DFT results

ordered AlTe0.25Se0.625S0.125 (Pm), +4.5% strain along the [100] axis, no transverse cell relaxation by PBE+D3(BJ) -> average nearest-neighbor distance ⟨dNN⟩ 2.484 Å, distance from selenium to the closest atom in its first coordination shell 2.471 Å, longest Se–neighbour distance in the first coordination sphere 2.549 Å
MAX-phase Mo2GaC, (0001) biaxial strain, ε = -2.4% by DFT-r2SCAN -> calculated band gap Eg 0.00 eV; vs observed: unstrained Mo2GaC (MAX phase, P63/mmc): band gap 0 eV (a metal, no gap)
AgAlPt3O8 (R3m) by DFT-PBEsol -> density ρ 9.249 g/cm^3, average nearest-neighbor distance ⟨dNN⟩ 1.997 Å, a-axis length 6.104 Å, unit cell dimension c 14.16 Å, Al-site bond length averaged over the 6 nearest neighbours 2.056 Å
zinc(II) oxide, (0001)-plane biaxial strain: -2.4%, cell clamped out of plane by DFT-PBEsol (remark: without LO-TO splitting) -> highest-frequency Γ mode without LO–TO splitting 573 cm-1; vs observed: ZnO (P63mc): highest zone-centre phonon 552 cm⁻¹ (the silent B1 mode, at 10 K, by inelastic neutron scattering, on a single crystal)
CuZn3O4 (C2/m), (001)-plane biaxial strain: -1.5%, cell clamped out of plane by DFT-PBE -> largest local magnetic moment (spin contribution) 0.620 μB
tungsten disulphide (P63/mmc), (0001) biaxial strain, ε = +3% by PET-MAD-S 1.6+D3(BJ) (machine-learned potential) -> volume 18.9 A^3/atom; vs observed: unstrained WS2 (P63/mmc): volume 17.68 Å³/atom (diffraction)
Al7PAs6 (Imm2) by DFT-PBE -> hole conductivity effective mass (directional harmonic mean) 0.382 m0
AlBNP (Pm) by PBE+SOC -> electronic density of states near the Fermi level (within about 0.2 eV) 0.106 states/eV per atom
LaYV2O8 (I-4m2), applied [110]–[001] shear of +3.38% by DFT-PBEsol -> strain energy per atom 1.962 meV/atom, shear stress τ 1.328 GPa
La3Si7 (Cmmm) by PET-MAD-S 1.6 (machine-learned potential) -> volume 22.0 A^3/atom
SnPtSe4, atomically thin sheet, biaxial in-plane strain ε = -1.2% by rev-vdW-DF2 -> calculated band gap Eg 0.72 eV
Hf3MoN4 (Cmmm) by DFT-PBEsol -> B0 295 GPa